Computed values

| formula | symmetry | functional | result | lab value |
|---|---|---|---|---|
| BaPtH6 | R-3m | r2SCAN+rVV10 | magnetic moment per atom 0.00 μB per atom | - |
| MoP | P6$_{3}$/mmc | linear response in PBEsol | λ$_{ep}$ 0.46 | - |
| NiAs$_{2}$ | Fm$\bar{3}$m | DFT (PBEsol) | magnetic moment per atom 0.00 μB per atom | - |
| BaAg$_{2}$P$_{2}$ | I4/mmm | DFT (r2SCAN) | volumetric mass density 6.45 g/cm³; decomposition energy (negative if stable) 66 meV/atom; cohesive energy E$_{c}$ 3.44 eV atom⁻¹; density of states at the Fermi level 0.14 per eV per atom | - |
| ThSb | Fm$\bar{3}$m | r2SCAN+rVV10 | average volume per atom 32.0 Å³/atom | volume 31.52 Å³/atom (diffraction) |
| K$_{2}$HCl | P4/mmm | r2SCAN+rVV10 | volumetric mass density 1.71 g/cm³; decomposition energy (negative if stable) 36 meV/atom; cohesive energy E$_{c}$ 2.64 eV atom⁻¹ | - |
| MgSb2O6 | P42/mnm | DFT (r2SCAN) | magnetic moment per atom 0.00 μB per atom | - |
| Ca3PbSn2 | Cmcm | DFT (r2SCAN) | average volume per atom 30.8 Å³/atom | - |
| hexagonal Pd3Th2BaP3 | P-6m2 | DFT (r2SCAN) | average volume per atom 21.7 Å³/atom | - |
| InSBr | Pmmn | r2SCAN+rVV10 | largest principal effective mass of holes 44.55 m₀; energy separation between the highest and second-highest valence bands at the VBM k-point 0.42 eV; minimum CB to CB+1 separation ΔE$_{min}$ around the CBM 0.00 eV; minimum splitting between the top two valence bands near the VBM 0.35 eV; average in-plane electron effective mass 0.44 m₀ | - |
| KAs$_{4}$O$_{6}$Cl | P6/mmm | hybrid DFT (HSE06) | calculated energy gap 4.67 eV | - |
| TlF | Imm2 | r2SCAN with spin-orbit coupling | r2SCAN spin splitting at the valence band maximum 4 meV; r2SCAN-calculated Rashba SOC parameter α of the VB edge 0.08 eV Å; r²SCAN VB-edge uniaxial spin fraction 87 %; overall proportion of VBM spin polarization along one axis from r2SCAN 87 %; CBM spin splitting (r2SCAN) 0.000 meV | - |
| Cs2LiSbS4 | I-42m | r2SCAN+rVV10 | volumetric mass density 3.66 g/cm³; cohesive energy E$_{c}$ 3.32 eV atom⁻¹ | - |
| KPtGe | Pnma | r2SCAN, from the optical spectrum | Drude plasma frequency 3.83 eV | - |
| Rb$_{2}$KTlF$_{6}$ | Fm$\bar{3}$m | hybrid DFT (HSE06) | calculated minimum direct band gap 6.02 eV | - |
| Ca$_{2}$VN$_{3}$ | Cmc2$_{1}$ | r2SCAN+rVV10 | volumetric mass density 3.70 g/cm³; decomposition energy (negative if stable) 112 meV/atom; cohesive energy E$_{c}$ 5.31 eV atom⁻¹ | - |